How well do first-principles methods describe corundum-type Co4Nb2O9?

Volume: calculated: r2SCAN+rVV10 10.65 Å³/atom; LDA 9.32 Å³/atom; r2SCAN+U 10.93 Å³/atom; PBEsol 10.2 Å³/atom; RPBE 11.26 Å³/atom; HSE06 10.87 Å³/atom; PBE+U 11.21 Å³/atom; r2SCAN0 10.74 Å³/atom; revPBE 11.14 Å³/atom; PBE 10.81 Å³/atom; r²SCAN 10.76 Å³/atom; r2SCANh 10.77 Å³/atom; B3LYP 11.2 Å³/atom; PBE0 10.87 Å³/atom | experiment: 10.93 Å³/atom (297 K, diffraction)
Static dielectric constant: calculated: r2SCAN+D4, with PBEsol+U's ε∞ 20.7; r2SCAN+rVV10, with PBEsol+U's ε∞ 21.6; r2SCAN+U and HSE06 18.1; r2SCAN+U, with HSE06's ε∞ 18.1; PBE+U 22.2 | experiment: 11 (ceramic, at microwave frequency)
Curie-Weiss temperature: calculated: r2SCAN+U -8.9 K | experiment: -10 K
Lattice constant a: calculated: B3LYP 5.216 Å; PBE+U 5.218 Å; PBE0 5.169 Å; LDA 4.739 Å; r2SCAN+D4 5.13 Å; r2SCAN+U 5.183 Å; r2SCANh 5.152 Å; r2SCAN0 5.154 Å; r²SCAN 5.141 Å; HSEsol 5.115 Å; revPBE 5.178 Å; PBEsol 5 Å; r2SCAN+rVV10 5.123 Å; HSE06 5.169 Å | experiment: 5.168 Å (corundum-type trigonal, 300 K, X-ray powder diffraction)
Lattice constant c: calculated: LDA 14.37 Å; r2SCAN0 14.01 Å; r2SCAN+U 14.1 Å; r2SCANh 14.05 Å; B3LYP 14.26 Å; HSEsol 13.96 Å; revPBE 14.4 Å; r2SCAN+rVV10 14.05 Å; PBE0 14.09 Å; HSE06 14.09 Å; r²SCAN 14.1 Å; PBEsol 14.14 Å; r2SCAN+D4 14.07 Å; PBE+U 14.26 Å | experiment: 14.163 Å (trigonal corundum-derived, 50 K, single crystal neutron diffraction); 14.146 Å (297 K, diffraction); 14.168 Å (diffraction); 14.127 Å (powder, 295 K, X-ray diffraction)
Highest zone-center phonon (calculated without LO-TO splitting): calculated: r2SCAN+U 780 cm⁻¹ | experiment: 781 cm⁻¹ (polycrystal, 295 K, Raman)
Bulk modulus: calculated: r2SCAN+U 174 GPa | experiment: 158.2 GPa (equation-of-state fit to high-pressure cell volumes)